Computed values

Compound, Space group, Case, Functional, Remark, Result, expt.
K2Mg2PBi, P4mm, -, r2SCAN+D4, doubtful, mh* (harmonic average over directions) 0.524 mₑ, -
NaO, P-6m2, -, MACE-MPA-0 (machine-learned potential), -, V/N 13.8 Å³ per atom, NaO (P-62m): volume 12.48 Å³/atom (diffraction)
Pb5ZnS3Se3, R3, -, DFT (r2SCAN), without LO-TO splitting, highest Γ-point phonon frequency 223 cm^-1, -
Sc2CoPt3Ag2, Fmmm, -, PBEsol+DMFT, -, maximum PM-phase persistent d-shell moment 0.760 Bohr magnetons; maximum equal-time d-shell moment 1.518 Bohr magnetons; quasiparticle mass renormalization 2.003, -
KNa2ZnH5, Immm, -, DFT (r2SCAN), without LO-TO splitting, highest Γ-point phonon frequency 1263 cm^-1, -
pyroxene-type BiGaO3, -, uniaxial [001] strain of -2.4%, DFT (PBEsol), -, V/N 13.7 Å³ per atom, -
In7AlP8, F-43m, -, PET-MAD-S 1.6+D3(BJ) (machine-learned potential), -, compression modulus 68 GPa, -
BAl3P3As, P3m1, -, mTASK, -, computed bandgap energy 1.31 eV, -
BaCu2SiS4, I-42m, on the lattice of SrCu2SiS4, PBEsol+D3+SOC, -, computed direct band gap 1.207 eV, -
Zr4CN, I-4m2, -, DFT (PBEsol), -, "bulk resistivity × MFP, basal plane 14.81 10⁻¹⁶ Ω m²; ρλ along the c-axis 14.23 10⁻¹⁶ Ω m²; isotropic Poisson ratio (VRH) 0.251; longitudinal acoustic velocity (polycrystalline average) 6.583 km s⁻¹; transverse acoustic velocity vT in polycrystalline form 3.794 km s⁻¹; θD from elastic constants 493.1 K", -
AlGaSe5, I-4, -, r2SCAN+D3(BJ)-ATM, doubtful, effective mass of electrons 0.68 mₑ, -
MoPd8, I4/mmm, -, DFT (r2SCAN), -, DOS within ~0.2 eV of EF 0.802 states/eV per atom, -
ZnScGaSe3Te, P1, -, DFT (r2SCAN), -, V/N 28.2 Å³ per atom, -
Co4AlIn2Ge, Pmmm, "+4.5% biaxial strain in the (001) plane, other dimensions held", DFT (LDA), -, net spin moment 0.28 μ_B/atom, -
Al2NP, Pmn21, -, PBEsol+D3, -, V/N 14.6 Å³ per atom, -
W2CuPd3, Pmm2, -, PET-MAD-S 1.6 (machine-learned potential), -, heat of formation 0.08 eV atom⁻¹, -
IrAgTe4, P2/m, at 1 GPa, PET-OMAD-S (machine-learned potential), -, V/N 25.1 Å³ per atom, -
Lu2ZrN3, P-3m1, -, PET-OMAD-S (machine-learned potential), -, heat of formation -1.79 eV atom⁻¹, -
Ti6Al3CN2, C2/m, using the Hf6Al3CN2 cell parameters, DFT (PBEsol), -, lowest optical-branch frequency at the BZ center (negative for an imaginary mode) 127.8 cm^-1, -
LaMgZn2Al2, P-3m1, -, WC, -, heat of formation -0.30 eV atom⁻¹, -
InTe, R-3m, -, r2SCAN+D3(BJ), -, V/N 36.1 Å³ per atom, InTe (Fm-3m): volume 29.22 Å³/atom (diffraction)
Nb6IrRh, Pm-3, -, DFT (r2SCAN), -, compression modulus 225 GPa, -
Ba4N2HI, R-3m, uniaxial [0001] strain of +2.25%, DFT (r2SCAN), -, unit-cell edge length a 4.096 Å; c 46.68 Å; crystal density 5.180 g cm⁻³; mean NN distance 2.941 Å; minimum distance from I to its nearest neighbors 3.672 Å; first-shell I bond distance (max.) 3.672 Å, -
MoPt, Pmma, uniaxial [001] strain of +1%, hybrid DFT (HSE06), -, DOS within ~0.2 eV of EF 0.391 states/eV per atom; average electron speed at the Fermi level 5.950 10⁵ m/s; E_strain 2.042 meV/atom; uniaxial stress (tension positive) 4.397 GPa, -